Simulation summary

- Ba3Y4O9 (barium yttrium oxide) [R32, #155]: HSE06 computed energy band gap 4.8 eV; vs experimental value: Ba3Y4O9 (R3): band gap = 5.59 eV (powder, diffuse reflectance)
- MgZnGe2As4 [P2221, #17]: HSE06 computed energy band gap 1.2 eV